With MACE-MPA-0 (machine-learned potential), we obtain for tetragonal FePtNi6 in P4/mmm (+1% uniaxial strain along [100]) a volume of 11.7 Å3/atom.
Calculations on orthorhombic Li2SO4 (lithium sulfate) in Cmcm with GGA-PBEsol yield a heat of formation of -1.98 eV per atom. Measurements on Li2SO4 (β, P21/c) find a formation enthalpy of -343.33 kcal/mol.
With GGA-PBEsol, we obtain for tetragonal Sr2RuSnO6 in I4/m a volume of 12.6 Å3/atom.
Calculations on Mg2CdZnS4 in Cm with GGA-PBE yield a crystal density of 3.193 g/cm³, an average distance from each atom to its closest neighbor of 2.423 Å, a unit-cell edge length a of 14.83 Å, a b-axis length of 4.030 Å, a c lattice constant of 6.975 Å and a cell angle beta (conventional cell) of 117.7 deg.
With r²SCAN, we obtain for orthorhombic Mg2Cd3Hg3Te8 in P222 a heat of formation of -0.54 eV per atom.
Calculations on orthorhombic BiSbO4 (bismuth antimonate) in Cmmm (at 4 GPa) with SevenNet-l3i5+D3(BJ) (machine-learned potential) (remark: without LO-TO splitting) yield a highest phonon wavenumber at q = 0 (without LO–TO splitting) of 709 cm⁻¹. In the lab, BiSbO4 (C2/c) at ambient pressure shows a highest zone-centre phonon of 783 cm⁻¹ (powder, Raman).
Calculations on hexagonal AcN (actinium nitride) in P6_3mc with MACE-MPA-0 (machine-learned potential) yield a lowest zone-centre optic mode frequency (negative when imaginary) of 61.04 cm⁻¹.
With r²SCAN, we obtain for rhombohedral Ga4I7 in R-3m (on the lattice of Ga4Br7) an average distance from each atom to its closest neighbor of 2.698 Å and an I-site bond distance averaged over the first neighbor shell of 2.577 Å.
With PET-OMat-S (machine-learned potential), we obtain for orthorhombic SiSn in Pmma a volume of 27.7 Å3/atom.
With LAK, we obtain for rhombohedral Ag3Au3Sn2 in R3m a D(E) averaged from about 0.2 eV below to about 0.2 eV above EF of 0.245 states/eV per atom.
With PET-OMat-S (machine-learned potential), we obtain for tetragonal Sr2CrVO6 in P4/mmm (remark: not the ground state) a single-crystal elastic constant C44 of 100.5 GPa, a νH of 0.217, a polycrystalline P-wave velocity of 7.279 km/s, a S-wave velocity of the polycrystalline material of 4.376 km/s and a ΘD (elastic) of 631.3 K.
With r²SCAN, we obtain for a nanosheet of PbO2 (lead dioxide) an electron affinity of 6.89 eV.
With r²SCAN, we obtain for cubic Rh3O4 in Fd-3m a total magnetic moment per atom of 0.00 μB per atom.
Calculations on rhombohedral Sc3InN4 in R-3m (+2.4% uniaxial strain along [1-100]) with GGA-PBE yield a volume of 12.0 Å3/atom.
With LDA, we obtain for CrB-type yttrium monosilicide in Cmcm (+2.4% biaxial strain in the (100) plane) a D(E) averaged from about 0.2 eV below to about 0.2 eV above EF of 0.604 states/eV per atom and a mean magnitude of the group velocity on the Fermi surface of 3.968 10⁵ m/s.
Calculations on KAsO2 in Pbcm (-1% biaxial strain in the (100) plane) with GGA-PBEsol yield a lowest zone-centre optic mode frequency (negative when imaginary) of 38.27 cm⁻¹, an average high-frequency dielectric constant of 3.288 and a directionally averaged long-wavelength refractive index of 1.813.
With LDA, we obtain for rhombohedral Sn3Si3N8 in R3 a reciprocal of the direction-averaged inverse hole effective mass of 1.687 mₑ.
Calculations on monoclinic LiCoF4 in P2_1/c (-3% uniaxial strain along [100]) with GGA-PBE (remark: not the ground state) yield a total magnetic moment per atom of 0.67 μB per atom.
Calculations on tetragonal Tl3GeF7 in P4/mbm (-1.6% biaxial strain in the (001) plane) with PET-MAD-S 1.6 (machine-learned potential) yield a volume of 16.8 Å3/atom.
Calculations on tetragonal GeInSbS4 in I-4m2 with revTPSS (remark: doubtful: it includes the strain energy of another functional's geometry) yield a heat of formation of -0.28 eV per atom.
With Stillinger-Weber (force field), we obtain for rhombohedral Cd4S3Se in R3m (+2% biaxial strain in the (0001) plane) a volume of 26.3 Å3/atom.
Calculations on CaNi2P2 in I4/mmm (+3.6% uniaxial strain along [001]) with GGA-PBE yield a D(E) averaged from about 0.2 eV below to about 0.2 eV above EF of 0.472 states/eV per atom, an energy relative to the unstrained structure of 8.960 meV per atom and a σ (uniaxial, tension positive) of 5.163 GPa.
With r²SCAN, we obtain for monoclinic Mg2GeSiO6 in Cc (+3.6% uniaxial strain along [010]) (remark: doubtful) a reciprocal of the direction-averaged inverse hole effective mass of 4.128 mₑ.
Calculations on monoclinic LuScSi2O7 in C2 (-0.8% biaxial strain in the (010) plane) with GGA-PBEsol yield a volume of 11.8 Å3/atom.
With HSEsol, we obtain for a nanosheet of Bi2SeTe2 a theoretical Eg of 1.32 eV.
Calculations on orthorhombic CaSc2TiO6 in Imm2 with GGA-PBE (remark: doubtful) yield a reciprocal of the direction-averaged inverse hole effective mass of 1.901 mₑ.
Calculations on tetragonal CdZn2As2 in P-42m (on the lattice of CdZn2P2) with GGA-PBEsol yield an average distance from each atom to its closest neighbor of 2.476 Å and a mean bond length between the As site and its 6 nearest neighbours of 2.516 Å.
With GGA-PBE, we obtain for rhombohedral CdZnSSe in R3m a theoretical Eg^dir of 1.186 eV. Experimentally, Cd0.5Zn0.5S0.5Se0.5 (wurtzite, P63mc) has a band gap of 2.45 eV (film, 300 K, optical transmission).
Calculations on rhombohedral SnMgSTe in R3m (-1.5% biaxial strain in the (0001) plane) with rev-vdW-DF2 yield a volume of 25.1 Å3/atom.
Calculations on trigonal S (sulfur) in P3_121 with PBE+D4 yield a volume of 22.9 Å3/atom. Experimentally, S (Fddd) has a volume of 25.52 Å³/atom (diffraction).
With PBE+D3(BJ), we obtain for hexagonal SnO2 (tin dioxide) in P6_222 a volume of 22.9 Å3/atom. As measured, SnO2 (P42/mnm) has a volume of 11.92 Å³/atom (diffraction).
With revPBE, we obtain for rock-salt zirconium nitride a volume of 12.3 Å3/atom. When it is measured, the volume is 11.99 Å³/atom (diffraction).